First-principles data

PBEsol gives CoLa2Ba (#166) a formation energy of 0.0 eV atom⁻¹.

RS-DDH predicts that a neutral bromine-on-iodine antisite defect (BrI) in ordered AgBr0.75I0.25 (#121) (32-atom cell) has a theoretical maximum gap around the Fermi energy of 2.803 eV and a theoretical electronic gap between occupied and empty levels of 2.803 eV. In experiments on undoped AgBr0.75I0.25 (alloy, Fm-3m), the band gap is 2.45 eV (4.2 K, analysis of the indirect optical absorption edge).

PBEsol predicts that substitutional silicon on the germanium site (SiGe) in AlFe2Ge (#225) (1 in 8) has a substitution energy of -1.0 eV.

HSE06 gives a neutral ruthenium-on-indium antisite defect (RuIn) in BiIn2RuO8 (#65) (24-atom cell, from the pure elements) (remark: doubtful: it includes the strain energy of another functional's geometry) an E_f of 0.8 eV.